Computed values

Formula	Space group	System	measured	Theory	Remark	Result
LiUO3	R-3c, No. 167	-	LiUO3 (R3c): formation enthalpy -1522.3 kJ/mol (298.15 K, solution calorimetry)	SevenNet-l3i5 (machine-learned potential)	-	heat of formation -2.92 eV/atom
Al3B3N5As	Cm	-	-	DFT (LDA)	-	electronic density of states near the Fermi level (within about 0.4 eV) 0.085 states/eV per atom
PtSSe	P3m1, No. 156	-	-	r²SCAN+D3(BJ)	-	a 3.636 Å; lattice parameter c 20.76 Å; crystal density 8.554 g/cm3; mean NN distance 2.445 Å; minimum first-shell coordination distance d_min of S 2.407 Å; maximum distance from S to its first-shell neighbors 2.418 Å
Ta2VW3	P4/mmm, No. 123	-	-	RPA@r²SCAN	-	heat of formation -0.05 eV/atom
SnSiC2	Pmm2	-	-	DFT (LDA)	-	electronic density of states near the Fermi level (within about 0.2 eV) 0.327 states/eV per atom
CdHgZn2Te4	Pm, No. 6	-2.4% biaxial strain parallel to (001)	-	DFT-r2SCAN	-	electron effective mass 0.09 m_e
Mn2PtNi6	C2/m, No. 12	-	-	DFT-PBEsol	-	volume 11.3 Å³/atom
AgAuZnSiTe4	I-4, No. 82	-	-	DFT-PBEsol	-	volume 28.9 Å³/atom
TiNbNi2Cu	Ama2, No. 40	-	-	GAM	-	volume 14.2 Å³/atom
YNiIn	P6_3/mmc, No. 194	-	-	PET-OMat-S (machine-learned potential)	-	heat of formation -0.44 eV/atom
Hf2ZnAl	P4/mmm, No. 123	-	-	r²SCAN+SOC	-	electronic density of states near the Fermi level (within about 0.2 eV) 0.770 states/eV per atom; mean Fermi speed 3.672 10⁵ m/s; energy relative to the Pmmm phase -4.02 meV atom⁻¹
Mn2Co4SiGe	P4/mmm, No. 123	-2% biaxial strain parallel to (001)	-	MACE-MPA-0 (machine-learned potential)	-	volume 11.3 Å³/atom
TaRu4NiAl2	R-3m, No. 166	-	-	r²SCAN+rVV10	-	electronic density of states near the Fermi level (within about 0.2 eV) 0.489 states/eV per atom
Zr3NbAl2C2	P3m1, No. 156	-	-	MS2	doubtful: it includes the strain energy of another functional's geometry	heat of formation -0.68 eV/atom
Al3Sc2In2N7	I4/mmm	+1.5% biaxial strain in the (001) plane, other dimensions held	-	DFT-HSE06	-	calculated lowest direct bandgap 1.924 eV
InZrN2	P4/mmm, No. 123	in the unit cell of YZrN2	-	DFT-r2SCAN	-	electronic density of states near the Fermi level (within about 0.2 eV) 0.290 states/eV per atom; mean Fermi speed 7.811 10⁵ m/s; Voigt–Reuss–Hill shear modulus 72.58 GPa; Young's modulus E in the Hill approximation 190.0 GPa; elastic modulus C11 290.2 GPa; elastic modulus C12 77.95 GPa
BaOsN3	Pmc21	-	-	PET-OMat-S (machine-learned potential)	without LO-TO splitting	highest-frequency Γ mode without LO–TO splitting 1835 cm-1
YZnSn	P6_3/mmc, No. 194	-	-	PBEsol+U	-	calculated band gap 0.00 eV
Hf3Sn	Cmcm, No. 63	-	-	SevenNet-0 (machine-learned potential)	doubtful	heat of formation -0.26 eV/atom
InAlSbAs	P3m1, No. 156	-	-	optB88-vdW	-	Voigt–Reuss–Hill shear modulus 25.23 GPa; Young's modulus E in the Hill approximation 64.36 GPa; elastic modulus C11 85.03 GPa; elastic modulus C12 34.18 GPa; elastic modulus C13 22.46 GPa; elastic modulus C33 102.4 GPa
CrB-type NbB	Cmcm	+0.75% biaxial strain in the (001) plane	unstrained NbB (Cmcm): volume 11.39 Å³/atom (diffraction)	PET-MAD-S 1.6 (machine-learned potential)	-	volume 11.6 Å³/atom
praseodymium(III) oxide (Pr2O3)	P-3m1, No. 164	-	Pr2O3 (P321): volume 15.40 Å³/atom (diffraction)	DFT-PBEsol	-	volume 14.5 Å³/atom
CaInSn	P6_3/mmc, No. 194	at a pressure of 1 GPa	-	HISS	-	volume 26.2 Å³/atom
NbV8Mo	C2/m, No. 12	-	-	MACE-MPA-0 (machine-learned potential)	without LO-TO splitting	highest-frequency Γ mode without LO–TO splitting 262 cm-1